[AM05] RhPt2Ni5 (I4/mmm): N(E) within ~0.4 eV of E_F = 1.613 states/eV per atom, spin polarization P close to the Fermi level = -36.78 %, largest atomic spin magnetic moment = 0.804 Bohr magnetons
[SevenNet-0+D3(BJ) (machine-learned potential)] tetragonal AsNb (I41md, no. 109), substitutional manganese impurity at the arsenic site (Mn_As), 1 in 18: substitutional energy = 2.72 eV
[SevenNet-0 (machine-learned potential)] trigonal AuNi2Sn2 (P3m1, no. 156): lowest q = 0 optical phonon frequency ν_opt (minus sign if imaginary) = 53.44 cm-1
[HSE06 hybrid DFT] tetragonal AlFe5Si4 (P4/mmm, no. 123) (remark: doubtful: it includes the strain energy of another functional's geometry): enthalpy of formation = -0.01 eV atom⁻¹
[PET-MAD-S 1.6 (machine-learned potential)] monoclinic Ag5Nb2Pd3Pt2 (Cm, no. 8): transverse sound velocity v_t of the polycrystalline aggregate = 1.854 km/s, Debye temperature from elastic wave velocities = 244.8 K
[HSE06 hybrid DFT] trigonal Cd2EuSb2 (P-3m1, no. 164), (0001)-oriented surface, 7.4 Å film (remark: doubtful: it includes the strain energy of another functional's geometry): specific surface energy = 0.36 J/m^2
[r2SCAN meta-GGA] alpha-AuTi, substitutional bismuth impurity at the titanium site (Bi_Ti), 1 in 16: N(E) within ~0.4 eV of E_F = 0.542 states/eV per atom
[r2SCAN meta-GGA] tetragonal In3PtTi12 (P4/mmm, no. 123), neutral titanium vacancy (V_Ti) (site 2 of 5), 32-atom cell: N(E) within ~0.4 eV of E_F = 1.215 states/eV per atom
[MS1] cubic Li2O (Fm-3m, no. 225): calculated widest gap in the density of states around E_F = 5.700 eV, calculated energy gap between occupied and unoccupied states = 5.700 eV; vs experiment: band gap = 8.0 eV
[DFT (PBEsol)] monoclinic Br5ClPtRa (Cm, no. 8): enthalpy of formation = -1.16 eV atom⁻¹
[HISS] Rh3CuZn2 (Cmmm), (010) surface, 6.3 Å film: calculated band-gap energy = 0.00 eV
[SevenNet-0 (machine-learned potential)] YGa2 (P6/mmm): atomic volume = 21.2 Å³ per atom; vs experiment: volume = 21.05 Å³/atom (diffraction)
[HSE06 hybrid DFT] monoclinic Ag2Ga2O3S (C2, no. 5): enthalpy of formation = -1.10 eV atom⁻¹
[r2SCAN meta-GGA] hexagonal GeNaP (P63mc, no. 186), (11-20)-oriented surface, 3.6 Å film: CBM depth below vacuum = 2.63 eV
[vdW-DF-cx] LaPtI (P-3m1), sheet, 2 layers: CBM depth below vacuum = 3.83 eV
[r2SCAN meta-GGA] GeS5Se5Sn4, atomically thin sheet: a-axis lattice constant = 3.712 Å, b-axis length = 16.16 Å, geometric thickness (center to center of the outermost atoms) = 3.146 Å